DFT results

Formula & Space group & System & Method & Atomic volume [Å³/atom] & measured \\
\hline
8H-SiC & P63mc & +0.8% (10-10) biaxial strain & PET-OMAD-S (machine-learned potential) & 10.5 & unstrained SiC (8-layer polytype, P63mc): volume 10.34 Å³/atom (diffraction) \\